DFT results

Compound; Space group; Case; Functional; Remark; Result; observed
orthorhombic C5H3I2N; Fmm2; at 1 GPa; HSE06+D3; -; electron effective mass m* 0.78 m₀; -
trigonal CSi; P3m1; -; HSE06; -; average volume per atom 10.6 Å^3/atom; CSi (R3m): volume = 10.35 Å³/atom (diffraction)
monoclinic C2F2O4Xe; C2/m; at 1.5 GPa; r2SCAN+D3(BJ); doubtful; direction-averaged hole mass mh (harmonic mean) 4.420 m₀; -
monoclinic Pt5Yb; Cm; -2% (001) biaxial strain; HSE06; -; calculated energy gap 0.00 eV; -
monoclinic FeOP; P2_1/c; -; r2SCAN; -; "N(E) within ~0.4 eV of EF 0.172 states/eV per atom; spin polarization near the Fermi level -98.09 %; largest local magnetic moment (spin contribution) 1.075 μB"; -
HfMnGa; I4mm; -; MACE-MPA-0 (machine-learned potential); doubtful: it relaxed to a cell whose proportions differ from the given one's by over 8%; lowest Γ-point phonon frequency excluding acoustic modes (imaginary reported as negative) 88.33 1/cm; -
orthorhombic CdPb2S2Se; Immm; -; HSE06; -; energy relative to the ordered Imm2 structure 7.254 meV/atom; -
full-Heusler Co2FeGa; -; at 4.5 GPa; LDA; -; calculated energy gap 0.00 eV; Co2FeGa (Fm-3m) at ambient pressure: band gap = 0 eV (metallic, no gap)
orthorhombic Al2CuNi; Cmme; -; r2SCAN; -; average volume per atom 12.4 Å^3/atom; -
rhombohedral Au3Co3Fe; R3m; -; r2SCAN; doubtful: it includes the strain energy of another functional's geometry; ΔEf 0.25 eV/atom; -
triclinic C17H10FN3O2; P-1; -; PET-OMat-S+D3(BJ) (machine-learned potential); doubtful: the cell isn't fully relaxed; average volume per atom 9.8 Å^3/atom; volume = 10.26 Å³/atom (293 K, diffraction)
tetragonal CoNi2Zn; P4/mmm; -; PBEsol; -; polycrystalline Poisson's ratio ν (Hill average) 0.342; -
monoclinic MnNiPd; C2/m; at 7.5 GPa; PBEsol; -; average volume per atom 12.3 Å^3/atom; -
orthorhombic TeTi2; Cmcm; -; HSE06; -; N(E) within ~0.2 eV of EF 0.385 states/eV per atom; -
rhombohedral CIN; R3m; at 4 GPa; HSE06+D3; -; calculated energy gap 5.15 eV; -
AlPd2Cu; P4/mmm; -; PET-MAD-S 1.6 (machine-learned potential); -; "C44 88.26 GPa; polycrystalline Poisson's ratio ν (Hill average) 0.316; longitudinal sound velocity vl (polycrystalline) 4.960 km/s; vt (polycrystal) 2.574 km/s; Debye temperature (elastic) 358.7 K"; -
hexagonal Al3Ir2RhZr3; P-62m; -; PBEsol+DMFT; -; calculated energy gap 0.00 eV; -
tetragonal AlGa6Hg; P4/mmm; at 10 GPa; r2SCAN; doubtful: the k-mesh, or the interpolation on it, may be too coarse; "unit-cell edge length a 3.874 Å; lattice parameter c 8.715 Å"; -
Cd3Zn2Se3Te2; Cm; -2.25% uniaxial strain along [100], other dimensions held; vdW-DF-cx; -; electron effective mass m* 0.07 m₀; -
trigonal BaFeO6Se; P312; at the lattice parameters of BaFeTeO6; r2SCAN; -; "C44 32.31 GPa; largest local magnetic moment (spin contribution) 1.882 μB; polycrystalline Poisson's ratio ν (Hill average) 0.257; longitudinal sound velocity vl (polycrystalline) 5.517 km/s; vt (polycrystal) 3.155 km/s; Debye temperature (elastic) 428.2 K"; -
tetragonal AsInSn; I4mm; -; HSE06; -; calculated energy gap 0.00 eV; -
tetragonal Bi4SSc5; I4/mmm; at the lattice parameters of Sc5Sb4S; PBEsol; -; "N(E) within ~0.2 eV of EF 0.312 states/eV per atom; Voigt–Reuss–Hill shear modulus 40.61 GPa; Young's modulus (Voigt–Reuss–Hill average) 105.3 GPa; C11 129.5 GPa; C12 87.67 GPa; C13 34.20 GPa"; -
monoclinic Ba2O8SnTi2; C2/m; -; LDA+U; -; average volume per atom 14.7 Å^3/atom; -
tetragonal Mn4Ta5W; P4/mmm; -; LDA; -; N(E) within ~0.2 eV of EF 0.523 states/eV per atom; -